Simulation summary

With DFT (r2SCAN), we obtain for the Pd_Mg⁰ defect in tetragonal ordered Mg0.5Zn0.5Pd [P4/mmm] (32-atom cell) a density of states N(E) averaged over approximately EF ± 0.4 eV of 0.247 states/eV per atom.
With optB88-vdW, we obtain for orthorhombic Ga3AuCa4 [Pmm2] a density of states N(E) averaged over approximately EF ± 0.4 eV of 0.672 states/eV per atom.
Calculations on a (100)-oriented tetragonal ordered Hf0.5Ti0.5TaGe surface [I4mm] (7.6 Å film) with PET-OMat-S (machine-learned potential) yield a surface formation energy of 2.09 J m-2.
Calculations on the In_Zn defect in hexagonal ZnPtSr [P-6m2] (1 in 8) with optB88-vdW yield a density of states N(E) averaged over approximately EF ± 0.4 eV of 0.409 states/eV per atom.
Calculations on hexagonal Al2Rh [P-62m] with DFT (LDA) yield a density of states N(E) averaged over approximately EF ± 0.4 eV of 0.293 states/eV per atom.
Calculations on a (11-20)-oriented rhombohedral NiCo2Ru surface [R3m] (3.8 Å film) with DFT-PBEsol yield a magnetic moment per atom of 1.08 μB/atom.
Calculations on La3Bi2Se [P-3m1] with DFT-PBEsol yield a formation enthalpy of -1.37 eV/atom.
Calculations on the (010) surface of MgPt2Si2 [C2/m] (3.4 Å film) with r2SCAN+SOC yield a density of states N(E) averaged over approximately EF ± 0.2 eV of 0.628 states/eV per atom.
Calculations on a neutral Ge vacancy (site 7 of 7) in Sn2Si5Ge7 [P1] (28-atom cell, from the pure elements) with DFT-PBEsol yield a defect formation energy of 1.88 eV.
Calculations on YFe6Ga6 [Immm] with SOGGA yield a density of states N(E) averaged over approximately EF ± 0.4 eV of 0.582 states/eV per atom, a DOS spin polarization near EF of -26.94 % and a maximum local spin moment of 1.885 Bohr magnetons. As measured, YFe6Ga6 (alloy, I4/mmm) has an ordered moment of 1.68 μB (for Fe, 15 K, neutron powder diffraction).
Calculations on the (110) surface of RhCo [P4mm] (3.7 Å film) with hybrid DFT (HSE06) yield a density of states N(E) averaged over approximately EF ± 0.2 eV of 0.297 states/eV per atom, a DOS spin polarization near EF of -6.36 % and a maximum local spin moment of 2.429 Bohr magnetons.
With WC, we obtain for monoclinic Cu3La3Mg3As2P4 [Cm] a calculated bandgap of 0.44 eV.
Calculations on the Mg_V defect in orthorhombic NbVO4 [Pbcn] (1 in 8) with DFT (r2SCAN) yield a density of states N(E) averaged over approximately EF ± 0.4 eV of 0.190 states/eV per atom, a DOS spin polarization near EF of 98.55 %, a total spin moment per cell of 13 Bohr magnetons and a maximum local spin moment of 1.521 Bohr magnetons.
Calculations on a neutral Ta-on-Nb antisite (site 3 of 4) in Ta4Nb4AsP7 [Cm] (32-atom cell) with HSEsol yield a density of states N(E) averaged over approximately EF ± 0.4 eV of 0.129 states/eV per atom.
Calculations on the V_Ru⁰ defect (site 1 of 4) in tetragonal Al5Ru8Ti3 [I4mm] (32-atom cell) with hybrid DFT (HSE06) yield a density of states N(E) averaged over approximately EF ± 0.4 eV of 0.415 states/eV per atom.
With DFT (r2SCAN), we obtain for a (010)-oriented orthorhombic Al2GaB2N5 surface [Imm2] (7.1 Å film) an electron affinity (EA) of 2.12 eV.